Calculated properties

CeOS (F-43m, No. 216) by PBE+D3(BJ) → atomic volume 18.5 Å³ per atom
ordered Mg0.5Hg0.5Se (P3m1, No. 156) by SevenNet-l3i5 (machine-learned potential) → atomic volume 29.0 Å³ per atom
coloradoite (HgTe), uniaxial strain ε = -1.6% along [110] by DFT-PBE → atomic volume 36.7 Å³ per atom [measured: unstrained HgTe (F-43m): volume = 33.50 Å³/atom (diffraction)]
SSe5TiZr2 (Cm, No. 8), uniaxial strain ε = +2% along [010] by PBE+D3(BJ) → atomic volume 23.0 Å³ per atom
COSc2 (P-6m2, No. 187) by DFT-PBEsol → atomic volume 13.8 Å³ per atom
Ag12Sn3Sb (Pmm2), +1.6% uniaxial strain along [001] by DFT-PBEsol → atomic volume 18.3 Å³ per atom
GaIn2PSb2 (I-4m2, No. 119), uniaxial strain ε = -1% along [001] by revTPSS → atomic volume 29.7 Å³ per atom
hcp Zn by DFT (LDA) → atomic volume 13.6 Å³ per atom [measured: volume = 15.21 Å³/atom (diffraction)]